According to hybrid DFT (HSE06), the Ti(Lu) defect (site 3 of 4) in rhombohedral Sr₃Lu₄O₉ (#146) (substitution level 1/8) has a cell length a of 5.832 Å, a c of 24.58 Å, an average distance from the impurity site to the 6 nearest atoms of 2.108 Å and a volumetric strain based on volume per atom of -2.080 %.
At the DFT (LDA) level, the Hf(Ca) defect in rhombohedral CaSnO₃ (calcium stannate) (#148) (substitution level 1/6) shows a calculated max. energy gap near EF of 1.151 eV and a calculated energy separation between the highest filled and lowest empty states of 0.520 eV. Experimentally, undoped CaSnO3 (R-3) has a band gap of 4.4 eV (powder, optical absorption).
According to rVV10, monoclinic In₃Ga₃STe₅ (#8) has a directionally averaged hole effective mass (harmonic mean) of 0.170 m_0, a Hill shear modulus of 13.43 GPa, a Young's modulus (Voigt–Reuss–Hill average) of 33.82 GPa and a Poisson's ratio (Voigt–Reuss–Hill average) of 0.259.
According to DFT (LDA), a (110)-oriented monoclinic CaMgCu surface (#14) (8.3 Å thin film) has a work function Φ of 2.93 eV.
At the hybrid DFT (HSE06) level, a (11-20)-oriented rhombohedral La₂RhSe surface (#166) (6.2 Å thin film) shows an electronic DOS in a window of about ±0.2 eV centered on the Fermi energy of 0.444 states/eV per atom.
At the DFT (r2SCAN) level, a (100)-oriented orthorhombic BaNiGe surface (#62) (11.7 Å thin film) shows an electronic DOS in a window of about ±0.2 eV centered on the Fermi energy of 0.745 states/eV per atom.
According to DFT (PBEsol), monoclinic FeNi₅B₄ (#12) has a magnetic moment per atom of 0.18 μ_B/atom.
According to hybrid DFT (HSE06), trigonal ordered Cd₀.₇₅Hg₀.₂₅Se₀.₂₅Te₀.₇₅ (#156) has a calculated max. energy gap near EF of 0.716 eV and a calculated energy separation between the highest filled and lowest empty states of 0.716 eV.
At the DFT (PBEsol) level, a (100)-oriented tetragonal ordered In₀.₄Al₀.₆Sb surface (#119) (6.7 Å thin film) shows a surface energy of 0.58 J m⁻².
At the DFT (r2SCAN) level, the Zn(Ag)⁰ defect in hexagonal Ag₃Zn₃In (#176) (28 atoms/cell) shows an average outward breathing displacement of the defect's nearest neighbours of -0.020 Å and a maximum host-atom displacement of 0.058 Å.
At the AM05 level, La substituting for Sc (14-fold site) in Sc3CAs (Cmcm) (16.7% La) shows an electronic DOS in a window of about ±0.4 eV centered on the Fermi energy of 0.805 states/eV per atom.
At the DFT (LDA) level, the V(Sb)⁰ defect in tetragonal Zr₂Sb (#139) (30 atoms/cell) shows an electronic DOS in a window of about ±0.4 eV centered on the Fermi energy of 0.776 states/eV per atom.
According to EAM (force field), orthorhombic Co₇Ag₃ (#38) has a Hill shear modulus of 43.03 GPa, a Young's modulus (Voigt–Reuss–Hill average) of 117.8 GPa, a Poisson's ratio (Voigt–Reuss–Hill average) of 0.369, an isotropic aggregate VP of 4.701 km/s, a transverse sound velocity vt of the polycrystalline aggregate of 2.145 km/s and a θD^el of 305.6 K.
According to DFT (r2SCAN), a (101)-oriented tetragonal Ta₃WRu₂ surface (#123) (6.0 Å thin film) has an average nearest-neighbor distance ⟨dNN⟩ of 2.589 Å, a distance between the top and bottom atomic planes of the slab of 4.630 Å and a smallest interatomic separation of 2.531 Å.
At the DFT (PBEsol) level, ZrAuIn (P-62m) shows a ΔEf of -0.48 eV per atom.
According to PET-OMAD-S (machine-learned potential), the V(Ta)⁰ defect in orthorhombic TaW₆Mo (#65) (32-atom host supercell, chemical potentials taken from the elemental phases) has a defect formation enthalpy ΔHf of 3.93 eV.